spinel GeMg2O4; AM05; volume per atom: 10.1 Å³/atom [expt.: volume 10.01 Å³/atom (diffraction)]
ZrNbSi2Bi2 (P4mm); PET-OMAD-S (machine-learned potential); volume per atom: 20.0 Å³/atom
V-Fe-Pt-Pd compound VFePtPd (I-4m2); r2SCAN (remark: doubtful); volume per atom: 14.1 Å³/atom
NbPtSe6Sn2Te2 (P-1); rev-vdW-DF2; volume per atom: 25.9 Å³/atom
Ba-Pt-Ga compound BaPtGa (P4/nmm); r2SCAN; volume per atom: 25.3 Å³/atom
Fr2NaInF6 (Fm-3m); PET-MAD-S 1.6 (machine-learned potential); volume per atom: 18.4 Å³/atom
B2 PdAl (Pm-3m); PET-OMAD-S (machine-learned potential); volume per atom: 14.1 Å³/atom
UBi2O6 (P-3m1); HSE06; volume per atom: 13.7 Å³/atom
Ni-Au-Ag-Sn compound Ni2AuAgSn4 (C2/m); r²SCAN+rVV10; volume per atom: 19.4 Å³/atom
HfTaPt2Si2 (hafnium tantalum platinum silicide) (Pmn21); LDA; volume per atom: 15.0 Å³/atom
AsCd2P3Sn2 (Fmm2); MS-PBEl; volume per atom: 26.6 Å³/atom
La-Pd compound LaPd (P21/m); vdW-DF-C09; volume per atom: 24.5 Å³/atom
Ag2HgS3SiTe (Cm); HSE06; volume per atom: 24.6 Å³/atom
O8SiW3 (Immm); PBEsol; volume per atom: 10.2 Å³/atom
demicheleite-(Cl) (BiClS); rev-vdW-DF2; volume per atom: 25.7 Å³/atom [expt.: volume 25.33 Å³/atom (diffraction)]
Hg2Zn2STe3 (Cm); r2SCAN; volume per atom: 29.5 Å³/atom
Sc-Co-In compound Sc3CoIn (P63/mmc); PBEsol; volume per atom: 20.3 Å³/atom
Mn-Co-Ga compound MnCo4Ga5 (P4/mmm); r2SCAN (remark: doubtful); volume per atom: 12.0 Å³/atom
As3GaIn3P (Cm); PBEsol; volume per atom: 26.1 Å³/atom
Cu2GeSTe2 (Cm); r2SCAN; volume per atom: 23.8 Å³/atom
Ca-Hg-Sn compound Ca2HgSn (Fm-3m); r2SCAN; volume per atom: 27.9 Å³/atom
Ba3Sr2SnS6 (C2); PET-MAD-S 1.6 (machine-learned potential); volume per atom: 30.0 Å³/atom
HfMn2O3 (hafnium manganese oxide) (P-62c); HSE03; volume per atom: 11.7 Å³/atom
As4Se3TeTi2Zr2 (C2); r2SCAN; volume per atom: 20.0 Å³/atom
ClFO6P2Te (P3); HSE06+D3; volume per atom: 17.1 Å³/atom
AsHgSbSr2 (Cmc21); r2SCAN; volume per atom: 31.3 Å³/atom
Hf-Ga-Al compound Hf2Ga2Al (Fdd2); r2SCAN; volume per atom: 17.5 Å³/atom
Ir-Ru-Ni compound IrRu4Ni3 (P2/m); r²SCAN+rVV10; volume per atom: 12.5 Å³/atom
PbSnMgSe3 (lead tin magnesium selenide) (C2); r2SCAN; volume per atom: 26.0 Å³/atom
Ag2CoIrTe4 (silver cobalt iridium telluride) (P2/m); r2SCAN; volume per atom: 26.4 Å³/atom
Al3GaInN7Y2 (Cm); PBEsol; volume per atom: 13.1 Å³/atom
As4Ga5P (Imm2); SevenNet-0 (machine-learned potential); volume per atom: 23.1 Å³/atom